DFT results

At the PBE level, the neutral As(i) defect in zinc-blende indium(III) arsenide (space group F-43m, no. 216) (32-site supercell) shows a total spin moment per cell of 0.923 Bohr magnetons and a maximum site-projected spin moment of 0.145 Bohr magnetons.

According to PBEsol, the neutral In(Ga) defect in In2GaP3 (space group Imm2, no. 44) (30-site supercell) has a calculated largest eigenvalue gap in the neighborhood of the Fermi level of 0.853 eV and a calculated highest occupied to lowest unoccupied eigenvalue gap of 0.853 eV.

At the PBE level, Cd8Zn3HgS2Se10 (space group P1, no. 1) shows a unit-cell edge length a of 8.196 angstrom, a unit-cell parameter b of 8.526 angstrom and a c-axis lattice parameter of 11.03 angstrom.

At the PBE level, the (001) surface of TiNbO4 (space group P21/c) (5.1 Å film) shows a mean distance to the closest neighbouring atom of 1.891 angstrom, a film thickness (nucleus to nucleus) of 4.119 angstrom and a minimum interatomic distance of 1.869 angstrom.

At the PBE level, a slab model of the (101) surface of PtPd (approximately 14 Å thick, {111} in cubic notation, with gold replacing the outermost platinum) shows a WF of 5.3 eV.

According to PBEsol, the As(Te) defect in ordered HgS0.5Te0.5 (space group R3m, no. 160) (substituted fraction x = 1/7) has an electronic density of states near the Fermi level (within about 0.4 eV) of 0.181 states/eV per atom.

At the PBE+D3(BJ) level, zirconium(IV) chloride (ZrCl4) (space group P2/c, no. 13) shows a crystal density of 2.783 g/cm3, a mean distance to the closest neighbouring atom of 2.396 angstrom, a c-axis lattice parameter of 6.219 angstrom, a β (conventional cell) of 108.6 ° and an average distance d_avg from Zr to the 6 nearest atoms of 2.502 angstrom. Experimentally, it has a density of 2.803 g/cm³ (monoclinic, 288 K) and a = 6.361, b = 7.407, c = 6.256 Å (X-ray diffraction, on the paper's own axes).

According to PBEsol, the Ga(Pt) defect in Mo6PtAl (space group Pm-3, no. 200) (substituted fraction x = 1/4) has a unit-cell edge length a of 4.938 angstrom, an average distance from the dopant site to its 12 nearest neighbors of 2.763 angstrom and an atomic volume change ΔΩ/Ω_0 of -0.226 %.

At the PET-OMat-S (machine-learned potential) level, the Si(Al) defect in ordered ScIn0.5Al0.5O3 (space group R3, no. 146) (substituted fraction x = 1/4) shows an energy of substitution of 1.5 eV.

According to PBE, the N(O) defect (next to 1 Al) in AlYO3 (space group P3m1, no. 156) (16.7% N-doped) has a unit-cell edge length a of 3.316 angstrom, a c-axis lattice parameter of 6.891 angstrom, an avg. dopant–NN distance of 1.858 angstrom and an atomic volume change ΔΩ/Ω_0 of 3.448 %.

At the PBE level, the Ga2AsBi(11-20) surface (space group R3m, no. 160) (t_film = 10.5 Å) shows a conduction band minimum below the vacuum level of 4.0 eV.

According to PBE+D4, a neutral Al vacancy (site 3 of 3) in GaAl3O6 (space group R3) (40-atom cell, from the pure elements) (remark: doubtful: it includes the strain energy of another functional's geometry) has an energy of formation of 12.2 eV.